DFT results

Within r2SCAN, Ge₇Si₂₅ (001) (P1, no. 1) (outermost layer 4 Si, subsurface 4 Si, 4 Si and Ge₂Si₂) is found to have a vacuum work function of 5.16 eV.

Within r2SCAN, Ni₂Ta₉S₆ (101̄0) (P6̄2m, no. 189) (outermost layer TaS₂, subsurface Ta) is found to have a vacuum work function of 4.73 eV.

Within r2SCAN, the (10-11) surface of Ba4Mn3ScO12 (R-3m) (ending in Sc over Ba) is found to have a vacuum work function of 2.18 eV.

Within r2SCAN, the (010) surface of Y3Pt (Pnma) (ending in Y over YPt) is found to have a vacuum work function of 2.89 eV.

Within r2SCAN, Nd₂AlGe₆ (001) (C2/m, no. 12) (outermost layer 4 Ge, subsurface Al) is found to have a vacuum work function of 4.90 eV.

Nb₅Mn₃ (100) (P4/mmm, no. 123) (outermost layer half a plane of Nb₂Mn₂, subsurface Nb₃Mn) was studied in r2SCAN, where its vacuum work function equals 3.49 eV.

Within r2SCAN+rVV10, Ag₃SbTe₄ (100) (C2/m, no. 12) (outermost layer AgSbTe₂, subsurface Ag₂Te₂) is found to have a vacuum work function of 4.82 eV.

BaAu₂Sb₂ (001) (P2₁/m, no. 11) (outermost layer Au, subsurface 2 Sb) was studied in r2SCAN+rVV10, where its vacuum work function equals 4.49 eV.

Measurements on W2C (phase not stated) find a work function of 4.58 eV (Richardson constant 190 A/cm2K2). Within r2SCAN, W₂C (100) (Pnnm, no. 58) (outermost layer C, subsurface W) is found to have a vacuum work function of 5.46 eV.

YZr₄N₄ (110) (I4/m, no. 87) (outermost layer ZrN, subsurface N) was studied in r2SCAN, where its vacuum work function equals 2.14 eV.

Within r2SCAN, TiTa₃N₄ (111) (Pm3̄m, no. 221) (outermost layer TiTa₃, subsurface 4 N) is found to have a vacuum work function of 5.06 eV.

Measurements on PtTe2 (1T, P-3m1) find a work function of 4.65 eV (single crystal, (001) face, ultraviolet photoelectron spectroscopy). 1T-PtTe₂ (0001) (outermost layer Te, subsurface Pt) was studied in r2SCAN+rVV10, where its vacuum work function equals 4.50 eV.